Benchmark for YbCo2Al8 (Pbam)

Volume. Calculations give 15.67 Å³/atom with r2SCAN meta-GGA. In the lab it is 16.05 Å³/atom (diffraction).